Computed values

crystal & space group & system & functional & remark & result & lab value \\
\hline
Al$_{4}$GeC$_{4}$ & P6$_{3}$mc, #186 & elements: metals & r2SCAN & - & E$_{form}$ of the lowest-energy stoichiometric antisite pair 0.19 eV & - \\
LaY3In4(AsO4)8 & I-42m & - & B3LYP & - & ΔH$_{f}$ -1.97 eV/atom & - \\
Ca$_{2}$In$_{2}$O$_{5}$ & Pnma, #62 & - & r2SCAN & - & net spin moment 0.00 μB per atom & - \\
Cd$_{3}$ZnS$_{4}$ & P$\bar{4}$3m, #215 & element: Zn & r²SCAN, initial state alone & - & average Zn 2p3/2 binding energy in the initial-state approximation 1019.58 eV; largest initial-state Zn 2p3/2 core-level shift between any two sites 0.00 eV & - \\
SrCa(O$_{2}$)$_{2}$ & C2, #5 & - & r²SCAN+rVV10 & - & elongation of the equilibrium morphology 1.01 & - \\
Sb2Te2S & R-3m & - & r²SCAN+D4 & - & energy cost of exfoliation per unit area (ΔE$_{exf}$) 16.0 meV/Å² & - \\
wolframite-type ScNbO$_{4}$ & P2/c, #13 & - & HSE06 & - & calculated lowest direct bandgap 5.17 eV & band gap = 4.8 eV (monoclinic wolframite-type, powder, UV-vis diffuse reflectance) \\
(011)-oriented TiV$_{4}$W surface & C2/m, #12 & - & r2SCAN & - & specific surface energy 2.66 J/m2 & - \\
(311)-oriented Zr$_{3}$Ir$_{5}$Be$_{2}$ surface & P4/mbm, #127 & slab: large & BEEF-vdW, on RPBE's structures & - & H adsorption energy (BEEF-vdW) -0.796 eV & - \\
Sm3Co2Ge7 & Cmmm & - & r2SCAN & 4f levels left out & calculated band gap 0.00 eV & - \\
Sr$_{23}$Zr$_{4}$TiO$_{32}$ & Cmmm, #65 & - & r2SCAN & - & shear modulus of elasticity 58 GPa; elastic modulus 145 GPa & - \\
(001)-oriented LaTiN$_{2}$ surface & Pmmn, #59 & - & r2SCAN & - & r²SCAN ΔE$_{ads}$(H) -0.80 eV; OH adsorption energy (r2SCAN) -2.284 eV; r2SCAN adsorption energy of H relative to that of OH 1.49 eV & - \\
(010)-oriented Mg$_{3}$Se$_{2}$S surface & Cc, #9 & - & r²SCAN+rVV10 & - & ionization energy 6.41 eV & - \\
Sc2Mg & Cmcm & - & r²SCAN+rVV10 & - & calculated band gap 0.00 eV & - \\
(101)-oriented chalcopyrite-type ZnSnP$_{2}$ surface & - & - & r²SCAN+rVV10 & - & specific surface energy 0.94 J/m2 & - \\
NbRh$_{3}$Al$_{2}$ & P$\bar{3}$m1, #164 & - & r2SCAN & - & ρ 8.77 g/cm3; atomization energy per atom 5.82 eV/atom & - \\